| Compound | Space group | System | Theory | Remark | Result | lab value |
|---|---|---|---|---|---|---|
| BaN6OP2Si2 | #31 | - | r2SCAN | - | calculated least direct gap 5.20 eV | - |
| As2AuLa | #62 | - | r²SCAN+rVV10 | - | density 8.99 g/cm³; energy above competing phases -3 meV/atom; cohesive energy 4.48 eV/atom; states at Fermi level 0.13 per eV per atom | - |
| double perovskite Cs2NaScCl6 | Fm-3m | ion: Bi3+ | r²SCAN with spin-orbit coupling, ΔSCF scaled to measurement | - | energy of Bi³⁺'s A band in absorption 3.91 eV; energy of Bi³⁺'s emission 3.76 eV | - |
| PPd8 | #129 | - | r2SCAN | - | density 10.89 g/cm³; energy above competing phases 14 meV/atom; cohesive energy 4.26 eV/atom; states at Fermi level 0.85 per eV per atom | - |
| ReSiTh | #129 | - | PBE | - | magnetic moment 0.00 μB/atom | - |
| TiPtAl3 | I4/mmm | - | r2SCAN | - | formation energy -0.74 eV/atom | - |
| KLi5O3 | #129 | - | r2SCAN | - | volume 9.8 Å³/atom | - |
| FLaMgSn | #129 | ion: Mg, by: vacancy | the learned potential PET-MAD (on structures that it relaxed and DFT didn't) | - | migration barrier for Mg by vacancies, by a learned potential 0.51 eV | - |
| Ge: the Ge(001) surface with 3 P and 3 H added, structure aaebde | - | - | r2SCAN | - | energy from the start -0.18 eV | - |
| OsPtSi | Pnma | (111) surface | r2SCAN | - | work function 5.10 eV | - |
| Ca2Ir | Fm-3m | - | PBE | - | density 5.55 g/cm³; energy above competing phases 121 meV/atom; cohesive energy 3.92 eV/atom; states at Fermi level 0.90 per eV per atom | - |
| ZrO2: monoclinic ZrO2 with 3 O removed, in charge state +1, structure b2327a | - | - | r2SCAN | - | energy from the start -0.72 eV | - |
| HfLiMgPd | #216 | - | r2SCAN | - | density 7.76 g/cm³; energy above competing phases 120 meV/atom; cohesive energy 3.76 eV/atom; states at Fermi level 0.54 per eV per atom | - |
| C6Sr2Th | #2 | (11-3) surface plane | r²SCAN+rVV10 | - | surface energy 0.71 J/m2 | - |
| rock-salt lanthanum monotelluride | #225 | - | r²SCAN+rVV10 | - | volume 33.7 Å³/atom | volume = 33.22 Å³/atom (diffraction) |
| CdTe:Ag ([Ag] = 10^20.7 cm⁻³, growth temperature 1000 °C, anion share 1) | - | - | VASP (PBEsol) | - | log10 of the holes per cm³ 20.35; log10 of the solubility per cm³ 20.78; supersaturation -0.0176 eV | - |
| FeCoP4 | P2/m | - | r2SCAN | the magnetic order is undecided | largest atomic moment 0.58 μB; magnetisation 0.15 T; size of the spin polarisation at Fermi level 81 %; lead of parallel spins over the best other order 0.0 meV per magnetic atom | - |
| Br6Cd2Sr | #60 | - | rev-vdW-DF2 | - | magnetic moment 0.00 μB/atom | - |
| BaTiF6 | R-3m | - | r2SCAN | - | calculated band gap 5.05 eV | - |
| F7InSn | #2 | - | r²SCAN+rVV10 | - | density 5.28 g/cm³; cohesive energy 4.11 eV/atom | - |
| P2Pt2TlY | #164 | face: (0 0 1) | r2SCAN | - | share of the equilibrium shape on {0001} 58 % | - |
| CaSnS2 | P21/c | - | HSE06 | - | calculated least direct gap 1.21 eV | - |
| LuO4SrTl | #62 | - | r²SCAN+rVV10 | - | volume 14.0 Å³/atom | - |
| PbThI6 | R-3 | - | r²SCAN+rVV10 | - | calculated least direct gap 2.90 eV | - |